Computed values

compound; symmetry; theory; remark; result; expt.
Sr2RhRuO8; P1; HSE06; -; "maximum absolute local magnetic moment on Rh (atomic-sphere integration) 0.87 μB; maximum absolute local magnetic moment on Ru (atomic-sphere integration) 0.41 μB; maximum absolute local magnetic moment on O (atomic-sphere integration) 0.38 μB"; -
Ag2Zn2F7; Fd-3m; HSE06; -; "maximum absolute local magnetic moment on Ag (atomic-sphere integration) 0.35 μB; maximum absolute local magnetic moment on F (atomic-sphere integration) 0.19 μB"; -
orthorhombic LiO2; -; HSE06; -; maximum absolute local magnetic moment on O (atomic-sphere integration) 0.29 μB; -
KNa2VBr6; R3; HSE06; -; maximum absolute local magnetic moment on V (atomic-sphere integration) 1.86 μB; -
CaFeP2O7; P21/c; HSE06; -; maximum absolute local magnetic moment on Fe (atomic-sphere integration) 3.50 μB; -
MnTaWO6; P4_2nm; HSE06; -; "maximum absolute local magnetic moment on Mn (atomic-sphere integration) 4.15 μB; maximum absolute local magnetic moment on W (atomic-sphere integration) 0.43 μB"; -
Rb2TaBr4F2; C2/m; HSE06; -; maximum absolute local magnetic moment on Ta (atomic-sphere integration) 0.34 μB; -
AgPtF4; I4/mcm; HSE06; -; maximum absolute local magnetic moment on Pt (atomic-sphere integration) 0.53 μB; -
Ag2ZnNiF6; P-1; HSE06; -; maximum absolute local magnetic moment on Ni (atomic-sphere integration) 1.76 μB; -
C6H10CoO6; C2/c; HSE06; -; maximum absolute local magnetic moment on Co (atomic-sphere integration) 2.65 μB; -
Na2VBr4; Cmmm; HSE06; -; maximum absolute local magnetic moment on V (atomic-sphere integration) 2.62 μB; -
Cs2RbV3F12; P-1; HSE06; -; maximum absolute local magnetic moment on V (atomic-sphere integration) 1.51 μB; -
Ag2Cu2F5; Cm; HSE06; -; maximum absolute local magnetic moment on Cu (atomic-sphere integration) 0.70 μB; -
Fr2LiCr3F12; R-3m; HSE06; -; maximum absolute local magnetic moment on Cr (atomic-sphere integration) 2.39 μB; -
Mn3O2F4; C2/m; HSE06; -; maximum absolute local magnetic moment on Mn (atomic-sphere integration) 4.21 μB; -
Ag3CoCl2F6; P-1; HSE06; -; "maximum absolute local magnetic moment on Co (atomic-sphere integration) 3.11 μB; maximum absolute local magnetic moment on Ag (atomic-sphere integration) 0.49 μB; maximum absolute local magnetic moment on F (atomic-sphere integration) 0.16 μB"; -
Sr3MnFeO7; I4mm; HSE06; -; "maximum absolute local magnetic moment on Fe (atomic-sphere integration) 3.76 μB; maximum absolute local magnetic moment on Mn (atomic-sphere integration) 2.63 μB"; -
RuIrF6; R-3; HSE06; -; maximum absolute local magnetic moment on Ru (atomic-sphere integration) 0.66 μB; -
Li2CaNbF8; I-4; HSE06; -; maximum absolute local magnetic moment on Nb (atomic-sphere integration) 0.56 μB; -
AgNiTiS3; P2_1/m; HSE06; -; maximum absolute local magnetic moment on Ni (atomic-sphere integration) 0.96 μB; -
PrMnGeO5; P-1; HSE06; 4f moments left out; maximum absolute local magnetic moment on Mn (atomic-sphere integration) 3.29 μB; -
mullite-type Bi2Fe4O9; -; HSE06; -; "maximum absolute local magnetic moment on Fe (atomic-sphere integration) 4.00 μB; maximum absolute local magnetic moment on O (atomic-sphere integration) 0.18 μB"; ordered moment 3.73 μB (single crystal, for Fe, 15 K, single-crystal neutron diffraction)
Ba2FeWO6; Immm; HSE06; -; maximum absolute local magnetic moment on Fe (atomic-sphere integration) 3.52 μB; Ba2FeWO6 (I4/m): ordered moment 3.49 μB (for Fe, 10 K, neutron powder diffraction)
Sr12Fe8O27; P-1; HSE06; -; "maximum absolute local magnetic moment on Fe (atomic-sphere integration) 3.67 μB; maximum absolute local magnetic moment on O (atomic-sphere integration) 0.26 μB"; -